As measured, Ba4Ti2PtO10 (Cmce) has a volume of 14.81 Å³/atom (diffraction).
Task: estimate the r2SCAN meta-GGA result for orthorhombic Ba4Ti2PtO10 in Cmce.
Answer: volume 15.0 Å³ per atom

As measured, Al (Fm-3m) has a volume of 16.60 Å³/atom (diffraction).
Q: What does r2SCAN meta-GGA give for face-centered cubic aluminum?
A: The volume is 15.9 Å³ per atom.

Q: What does rev-vdW-DF2 give for FeI2 in P-3m1?
A: The volume is 30.0 Å³ per atom.

Q: What does PET-OMat-S (machine-learned potential) give for tetragonal ordered Zn0.5Hg0.5La2Se4 in I-4 (+2% (001) biaxial strain)?
A: The volume is 33.1 Å³ per atom.

Q: What does PET-OMAD-S+D3(BJ) (machine-learned potential) give for rhombohedral ordered AlTe0.5Se0.5 in R3m?
A: The volume is 26.0 Å³ per atom.

Task: estimate the GGA-PBEsol result for orthorhombic ZrCrNbN3 in Imm2.
Answer: volume 10.3 Å³ per atom

Q: What does r2SCAN meta-GGA give for wurtzite Si0.5Ge0.5 in P6_3mc?
A: The volume is 21.4 Å³ per atom.

Task: estimate the MACE-MPA-0 (machine-learned potential) result for tetragonal SrPbRu2O6 in I-42m (+0.5% (001) biaxial strain).
Answer: volume 12.7 Å³ per atom